Computed values

formula, symmetry, case, observed, method, result
K2Na(SCN)3, R3, -, -, DFT (r2SCAN), V/N 22.3 Å3/atom
SnNbSe2, No. 187, -, -, DFT (r2SCAN), "signed spin polarisation of the current (majority +, minority −) 0.0 %; minimum plasma frequency over all directions 1.96 eV; maximum directional plasma frequency ω_p,max 4.36 eV; ρλ 27.6 10⁻¹⁶ Ω m²; ρ_0λ along the optimal transport axis 21.2 10⁻¹⁶ Ω m²; ρλ figure of merit along the least favorable axis 71.2 10⁻¹⁶ Ω m²"
BaHSI, No. 186, -, -, r2SCAN+rVV10, static relative permittivity 6.3
CaYB4C4, No. 83, -, -, DFT (PBEsol), net magnetic moment μ 0.00 μ_B/atom
chalcopyrite ZnSnP2, I-42d, -, "density = 4.527 g/cm³ (chalcopyrite, X-ray)", DFT (r2SCAN), ρ_calc 4.52 g/cc; energy relative to the most stable decomposition products -26 meV per atom; cohesive energy (E_coh) 3.15 eV/atom
KMoO3, No. 221, -, -, DFT (PBEsol), net magnetic moment μ 0.00 μ_B/atom
WAs2Te2, No. 156, -, -, "r2SCAN, of the electrons alone, at long wavelengths", birefringence 1.205; n 3.590
MgZr2CF4, No. 164, -, -, DFT (PBEsol), V/N 13.7 Å3/atom
Tl2I4O3, Cm, no spin, -, r2SCAN+rVV10, ρ_calc 6.15 g/cc; cohesive energy (E_coh) 2.58 eV/atom
TlCuThTe3, No. 63, -, -, r2SCAN+rVV10, V/N 31.8 Å3/atom
Mg3GaSb3, No. 10, -, -, DFT (r2SCAN), V/N 29.6 Å3/atom
Sr4NiHg, No. 216, -, -, DFT (r2SCAN), V/N 34.8 Å3/atom
LiNbMoO6, No. 7, -, -, DFT (r2SCAN), formation energy -2.45 eV/atom
MnBr2, P-3m1, -, -, r2SCAN+U+rVV10, electron effective mass for density of states calculations 5.77 m_0; smallest vertical gap to the next band up among states near the conduction band edge 0.82 eV; minimum directional electron effective mass 1.04 m_0; energy separation to the next conduction band at the CBM 0.97 eV; hole density-of-states effective mass 4.97 m_0; minimum VB1–VB2 splitting over states near the VBM 0.00 eV
Ca2RhH7, R-3m, -, -, DD-r2SCANH with spin-orbit coupling, calculated E_g 5.64 eV
NaMgP, P4/nmm, "element: Na, at: M", -, "PBEsol, harmonic", PBEsol rms displacement of Na along one axis at 298 K 0.176 angstrom
alpha-BaZn2P2, -, -, BaZn2P2 (I4/mmm): volume = 21.37 Å³/atom (diffraction), hybrid DFT (HSE06), V/N 21.4 Å3/atom
La5MgPdCu, No. 38, -, -, DFT (r2SCAN), formation energy -0.25 eV/atom
antiperovskite Na3OCl, -, -, -, HSE06 with spin-orbit coupling, HSE06 band-gap energy (SOC included) 3.62 eV; Δ_SO (HSE06+SOC) 0.036 eV; VBM spin splitting (HSE06) 0.000 meV; Rashba spin-orbit coupling parameter at the top of the valence band in HSE06 0.00 eV Å; HSE06 spin-splitting energy ΔE at the CBM 0.000 meV; HSE06 conduction-band-edge Rashba constant 0.00 eV Å
KScCr2O8, No. 12, -, -, DFT (r2SCAN), static relative permittivity 9.2
Li2MgGeS4, No. 82, start: r²SCAN, -, GW (G₀W₀@r2SCAN), calculated E_g 5.00 eV
Sc2S2BrCl, No. 25, -, -, rev-vdW-DF2, formation energy -2.04 eV/atom
MgIr2Al, Fm-3m, -, -, DFT (PBEsol), intrinsic (phonon-limited) resistivity along the easy transport direction at 300 K 2.23 uOhm cm; resistivity anisotropy ρ_max/ρ_min 1.00; ρ_ph(77 K) from Ziman's resistivity formula 0.36 uOhm cm; phonon-limited temperature coefficient of resistivity α (300 K) 0.37 % per K; τ_Drude(300 K) 42.5 fs; plasma frequency (PBEsol) 7.18 eV
KTaTe2, No. 187, -, -, "a calculation of effective masses (r2SCAN on HSE06+D3's structure, without spin-orbit coupling)", average hole effective mass 0.49 m_0; electron effective mass for density of states calculations 2.79 m_0; minimum directional electron effective mass 0.50 m_0; maximum directional electron effective mass 1.01 m_0; energy separation to the next conduction band at the CBM 1.05 eV; hole density-of-states effective mass 1.29 m_0